Computed values

Formula  Symmetry  Method  Remark  Result  expt.
ScNi2Ga  Fm-3m  r²SCAN  metallic, and in good metals electrons carry most of the heat  electronic thermal conductivity from the Wiedemann–Franz law at 300 K 37 W m⁻¹ K⁻¹; ratio of bulk modulus to shear modulus 2.59; P-wave velocity VP 5.56 km/s; shear wave velocity 2.81 km/s; average speed of sound 3.15 km/s; Debye temperature TD 394 K; κph,min 1.1 W m⁻¹ K⁻¹  -
C14 Laves phase Na2Ba  No. 194  r²SCAN  metallic, and in good metals electrons carry most of the heat  electronic thermal conductivity from the Wiedemann–Franz law at 300 K 20 W m⁻¹ K⁻¹; ratio of bulk modulus to shear modulus 1.73; P-wave velocity VP 2.62 km/s; shear wave velocity 1.50 km/s; average speed of sound 1.66 km/s; Debye temperature TD 137 K; κph,min 0.24 W m⁻¹ K⁻¹  -
Ta2WSi2  No. 127  r²SCAN  metallic, and in good metals electrons carry most of the heat  electronic thermal conductivity from the Wiedemann–Franz law at 300 K 18 W m⁻¹ K⁻¹; ratio of bulk modulus to shear modulus 1.75; P-wave velocity VP 5.67 km/s; shear wave velocity 3.23 km/s; average speed of sound 3.59 km/s; Debye temperature TD 431 K; κph,min 1.1 W m⁻¹ K⁻¹  -
CaLa2AlO  P4/mmm  r²SCAN  metallic, and in good metals electrons carry most of the heat  electronic thermal conductivity from the Wiedemann–Franz law at 300 K 19 W m⁻¹ K⁻¹; ratio of bulk modulus to shear modulus 1.59; P-wave velocity VP 4.96 km/s; shear wave velocity 2.90 km/s; average speed of sound 3.22 km/s; Debye temperature TD 330 K; κph,min 0.71 W m⁻¹ K⁻¹  -
Sn4Sb3  No. 166  r2SCAN+rVV10  metallic, and in good metals electrons carry most of the heat  charge-carrier thermal conductivity LσT at 300 K calculated with r²SCAN 42 W m⁻¹ K⁻¹; ratio of bulk modulus to shear modulus 1.62; P-wave velocity VP 3.58 km/s; shear wave velocity 2.08 km/s; average speed of sound 2.31 km/s; Debye temperature TD 224 K; κph,min 0.46 W m⁻¹ K⁻¹  -
tetragonal GeP  No. 107  r²SCAN  metallic, and in good metals electrons carry most of the heat  electronic thermal conductivity from the Wiedemann–Franz law at 300 K 110 W m⁻¹ K⁻¹; ratio of bulk modulus to shear modulus 1.46; P-wave velocity VP 5.83 km/s; shear wave velocity 3.49 km/s; average speed of sound 3.86 km/s; Debye temperature TD 439 K; κph,min 1.0 W m⁻¹ K⁻¹  -
LaRu2Si2  No. 139  r²SCAN  metallic, and in good metals electrons carry most of the heat  electronic thermal conductivity from the Wiedemann–Franz law at 300 K 44 W m⁻¹ K⁻¹; ratio of bulk modulus to shear modulus 1.58; P-wave velocity VP 5.60 km/s; shear wave velocity 3.28 km/s; average speed of sound 3.64 km/s; Debye temperature TD 414 K; κph,min 0.99 W m⁻¹ K⁻¹  Debye temperature = 320 K (polycrystal, calorimetric, low-temperature specific heat)
LaNiGe3  No. 107  r²SCAN  metallic, and in good metals electrons carry most of the heat  electronic thermal conductivity from the Wiedemann–Franz law at 300 K 49 W m⁻¹ K⁻¹; ratio of bulk modulus to shear modulus 1.89; P-wave velocity VP 4.79 km/s; shear wave velocity 2.67 km/s; average speed of sound 2.97 km/s; Debye temperature TD 332 K; κph,min 0.80 W m⁻¹ K⁻¹  -
Hf4GaAlN2  No. 187  r²SCAN  metallic, and in good metals electrons carry most of the heat  electronic thermal conductivity from the Wiedemann–Franz law at 300 K 31 W m⁻¹ K⁻¹; ratio of bulk modulus to shear modulus 1.47; P-wave velocity VP 5.36 km/s; shear wave velocity 3.20 km/s; average speed of sound 3.54 km/s; Debye temperature TD 423 K; κph,min 1.1 W m⁻¹ K⁻¹  -
YZr3  No. 194  r²SCAN  metallic, and in good metals electrons carry most of the heat  electronic thermal conductivity from the Wiedemann–Franz law at 300 K 15 W m⁻¹ K⁻¹; ratio of bulk modulus to shear modulus 1.87; P-wave velocity VP 4.71 km/s; shear wave velocity 2.63 km/s; average speed of sound 2.93 km/s; Debye temperature TD 297 K; κph,min 0.64 W m⁻¹ K⁻¹  -
La2Pd2GeAs  No. 187  r²SCAN  metallic, and in good metals electrons carry most of the heat  electronic thermal conductivity from the Wiedemann–Franz law at 300 K 11 W m⁻¹ K⁻¹; ratio of bulk modulus to shear modulus 2.85; P-wave velocity VP 4.24 km/s; shear wave velocity 2.07 km/s; average speed of sound 2.33 km/s; Debye temperature TD 244 K; κph,min 0.58 W m⁻¹ K⁻¹  -
TaRhZn2  No. 99  r²SCAN  metallic, and in good metals electrons carry most of the heat  electronic thermal conductivity from the Wiedemann–Franz law at 300 K 16 W m⁻¹ K⁻¹; ratio of bulk modulus to shear modulus 2.24; P-wave velocity VP 4.65 km/s; shear wave velocity 2.46 km/s; average speed of sound 2.75 km/s; Debye temperature TD 333 K; κph,min 0.88 W m⁻¹ K⁻¹  -
SbAs2Se6  No. 15  r2SCAN+rVV10  metallic, and in good metals electrons carry most of the heat  charge-carrier thermal conductivity LσT at 300 K calculated with r²SCAN 3.0 W m⁻¹ K⁻¹; ratio of bulk modulus to shear modulus 1.59; P-wave velocity VP 3.12 km/s; shear wave velocity 1.83 km/s; average speed of sound 2.02 km/s; Debye temperature TD 205 K; κph,min 0.44 W m⁻¹ K⁻¹  -
YRh4Si2  No. 62  r²SCAN  metallic, and in good metals electrons carry most of the heat  electronic thermal conductivity at 300 K from the Wiedemann–Franz law (PBEsol) 12 W m⁻¹ K⁻¹; ratio of bulk modulus to shear modulus 2.64; P-wave velocity VP 5.75 km/s; shear wave velocity 2.88 km/s; average speed of sound 3.23 km/s; Debye temperature TD 392 K; κph,min 1.1 W m⁻¹ K⁻¹  -
MgCuSn  No. 216  r²SCAN  metallic, and in good metals electrons carry most of the heat  electronic thermal conductivity from the Wiedemann–Franz law at 300 K 130 W m⁻¹ K⁻¹; ratio of bulk modulus to shear modulus 1.87; P-wave velocity VP 4.65 km/s; shear wave velocity 2.60 km/s; average speed of sound 2.89 km/s; Debye temperature TD 319 K; κph,min 0.75 W m⁻¹ K⁻¹  -
Zr3C2S  No. 194  r²SCAN  metallic, and in good metals electrons carry most of the heat  electronic thermal conductivity from the Wiedemann–Franz law at 300 K 38 W m⁻¹ K⁻¹; ratio of bulk modulus to shear modulus 1.43; P-wave velocity VP 7.64 km/s; shear wave velocity 4.60 km/s; average speed of sound 5.09 km/s; Debye temperature TD 618 K; κph,min 1.6 W m⁻¹ K⁻¹  -
NbNi2Si2  I4/mmm  r²SCAN  metallic, and in good metals electrons carry most of the heat  electronic thermal conductivity from the Wiedemann–Franz law at 300 K 27 W m⁻¹ K⁻¹; ratio of bulk modulus to shear modulus 2.27; P-wave velocity VP 6.91 km/s; shear wave velocity 3.64 km/s; average speed of sound 4.07 km/s; Debye temperature TD 518 K; κph,min 1.4 W m⁻¹ K⁻¹  -
Fe2CoAl  F-43m  r²SCAN  metallic, and in good metals electrons carry most of the heat  electronic thermal conductivity at 300 K from the Wiedemann–Franz law (PBEsol) 61 W m⁻¹ K⁻¹; ratio of bulk modulus to shear modulus 2.65; P-wave velocity VP 5.97 km/s; shear wave velocity 2.99 km/s; average speed of sound 3.36 km/s; Debye temperature TD 441 K; κph,min 1.3 W m⁻¹ K⁻¹  -
Hf2V3Ni  No. 166  r²SCAN  metallic, and in good metals electrons carry most of the heat  electronic thermal conductivity from the Wiedemann–Franz law at 300 K 12 W m⁻¹ K⁻¹; ratio of bulk modulus to shear modulus 2.42; P-wave velocity VP 5.06 km/s; shear wave velocity 2.62 km/s; average speed of sound 2.93 km/s; Debye temperature TD 350 K; κph,min 0.92 W m⁻¹ K⁻¹  -
Nb8Ge  No. 69  r²SCAN  metallic, and in good metals electrons carry most of the heat  electronic thermal conductivity from the Wiedemann–Franz law at 300 K 9.5 W m⁻¹ K⁻¹; ratio of bulk modulus to shear modulus 3.84; P-wave velocity VP 5.27 km/s; shear wave velocity 2.32 km/s; average speed of sound 2.62 km/s; Debye temperature TD 299 K; κph,min 0.81 W m⁻¹ K⁻¹  -
Sc4Ag3Au  No. 123  r²SCAN  metallic, and in good metals electrons carry most of the heat  electronic thermal conductivity at 300 K from the Wiedemann–Franz law (PBEsol) 25 W m⁻¹ K⁻¹; ratio of bulk modulus to shear modulus 2.62; P-wave velocity VP 4.42 km/s; shear wave velocity 2.22 km/s; average speed of sound 2.49 km/s; Debye temperature TD 274 K; κph,min 0.67 W m⁻¹ K⁻¹  -
BaRh2In  R-3m  r²SCAN  metallic, and in good metals electrons carry most of the heat  electronic thermal conductivity from the Wiedemann–Franz law at 300 K 14 W m⁻¹ K⁻¹; ratio of bulk modulus to shear modulus 2.55; P-wave velocity VP 3.74 km/s; shear wave velocity 1.90 km/s; average speed of sound 2.13 km/s; Debye temperature TD 214 K; κph,min 0.48 W m⁻¹ K⁻¹  -
MoN  No. 194  r²SCAN  metallic, and in good metals electrons carry most of the heat  electronic thermal conductivity from the Wiedemann–Franz law at 300 K 39 W m⁻¹ K⁻¹; ratio of bulk modulus to shear modulus 1.65; P-wave velocity VP 8.58 km/s; shear wave velocity 4.97 km/s; average speed of sound 5.51 km/s; Debye temperature TD 762 K; κph,min 2.2 W m⁻¹ K⁻¹  -
Sc5SbTe5  C2/m  r2SCAN+rVV10  metallic, and in good metals electrons carry most of the heat  charge-carrier thermal conductivity LσT at 300 K calculated with r²SCAN 20 W m⁻¹ K⁻¹; ratio of bulk modulus to shear modulus 1.53; P-wave velocity VP 4.44 km/s; shear wave velocity 2.63 km/s; average speed of sound 2.91 km/s; Debye temperature TD 289 K; κph,min 0.60 W m⁻¹ K⁻¹  -